LDA (VWN) predicts that hcp Ar in P63/mmc has a calculated E$_{g}$^dir of 8.116 eV. In experiments on Ar (solid, Fm-3m), the band gap is 14.3 eV (solid, not at room temperature).
TASK predicts that HgPb$_{2}$STe$_{2}$ in I4/mmm has a calculated E$_{g}$^dir of 1.282 eV.
optB88-vdW predicts that ordered Cd$_{0.6}$Zn$_{0.4}$Te in I-4m2 has a calculated E$_{g}$^dir of 0.771 eV. As measured, Cd0.6Zn0.4Te (alloy, F-43m) has a band gap of 1.84 eV (film, 4.5 K, exciton photoluminescence plus binding energy).
GW (G0W0 from r2SCAN) gives scandium orthoniobate in P-4m2 a calculated E$_{g}$^dir of 3.344 eV. As measured, ScNbO4 (P2/c) has an optical gap of 4.8 eV (from a fit with excitons, not a Tauc plot, at room temperature, by diffuse reflectance, on a powder).
B3LYP gives silicon(IV) oxide in P1 (under uniaxial strain of +1% in the [100] direction) a calculated E$_{g}$^dir of 7.804 eV. Measurements on unstrained SiO2 (P42/mnm) find an optical gap of 8.75 eV (single crystal, 290 K, optical absorption threshold).
HSEsol predicts that CoH$_{6}$Rb$_{3}$ in Fm-3m (under an applied pressure of 3 GPa) has a calculated E$_{g}$^dir of 4.554 eV and a median energy of optical transitions of 9.961 eV.
r2SCAN0 gives AlGa$_{3}$In$_{4}$Sb$_{8}$ in P-4m2 a calculated E$_{g}$^dir of 1.239 eV and a median energy of optical transitions of 4.493 eV.
vdW-DF2 predicts that Pb3Sn2Se5 in I4/mmm (-0.5% biaxial strain in the (001) plane) has a calculated E$_{g}$^dir of 0.296 eV.
HSE06 predicts that Ag2HgSnSe4 in Pmn21 (+2% uniaxial strain along [001]) has a calculated E$_{g}$^dir of 0.448 eV.
DD-r2SCANH gives C10H34N4Na2O22P4 in P-1 a calculated E$_{g}$^dir of 7.756 eV.
B3PW91 predicts that ordered Si$_{0.375}$Ge$_{0.625}$ in R3m (+3% biaxial strain parallel to (0001)) has a calculated E$_{g}$^dir of 0.913 eV.
GW (G0W0 from PBE) gives 3C-SiC in F-43m (+2% biaxial strain in the (111) plane) a calculated E$_{g}$^dir of 5.400 eV. Experimentally, unstrained SiC (cubic, F-43m) has a smallest direct gap of 6.0 eV (300 K).
r²SCAN predicts that double perovskite cesium sodium scandium chloride has a calculated E$_{g}$^dir of 4.398 eV.
HSE06 gives Na2Ba2UO2S4 in P-1 (+1.5% biaxial strain in the (001) plane) a calculated E$_{g}$^dir of 2.686 eV.
r2SCAN-L gives C$_{5}$H$_{5}$ClIN in P2$_{1}$/m (uniaxially strained by -2.25% along [001], zero transverse strain) a calculated E$_{g}$^dir of 2.171 eV.
optB86b-vdW predicts that Pb$_{5}$Se$_{6}$Sn in P-3m1 (under uniaxial strain of +2% in the [0001] direction) (remark: doubtful: the gap is so narrow that the bands may be crossed or inverted) has a calculated E$_{g}$^dir of 0.191 eV.
GW (G0W0 from PBEsol) predicts that AsB$_{2}$P in R3m has a calculated E$_{g}$^dir of 3.625 eV.
mTASK predicts that PbMg2Se2Te in Immm has a calculated E$_{g}$^dir of 2.364 eV.
HSE06 gives antifluorite dimagnesium germanide in Fm-3m (-1% biaxial strain parallel to (111)) a calculated E$_{g}$^dir of 1.712 eV, a strain-induced change in total energy of 1.778 meV per atom and a ⟨σ$_{∥}$⟩ (tension positive) of -1.972 GPa. In the lab, unstrained Mg2Ge (Fm-3m) shows a smallest direct gap of 1.64 eV.
HSE06 gives AgCu<sub>2</sub>AsTe<sub>3</sub>S in Cm (remark: doubtful) a calculated E$_{g}$^dir of 0.341 eV.
PBEsol+D3(BJ) predicts that Br$_{5}$Ca$_{4}$Sb in C2/m (uniaxially strained by +3% along [010], zero transverse strain) has a calculated E$_{g}$^dir of 1.796 eV.
HSE06 predicts that Ba$_{2}$O$_{6}$TlV in R-3 (constrained to the Ba$_{2}$TlNbO$_{6}$ lattice) (remark: doubtful) has a calculated E$_{g}$^dir of 2.113 eV, a G$_{Hill}$ of 47.19 GPa, an isotropic Young's modulus in the Voigt–Reuss–Hill (VRH) scheme of 122.7 GPa, a C$_{11}$ of 170.1 GPa, a C$_{12}$ of 71.49 GPa and a C$_{13}$ of 63.85 GPa.
PBEsol0 gives C16H4Cl4N4 in P-1 a calculated E$_{g}$^dir of 2.989 eV.
HSE06 predicts that Mg2Pb3S3Se2 in Imm2 has a calculated E$_{g}$^dir of 1.275 eV.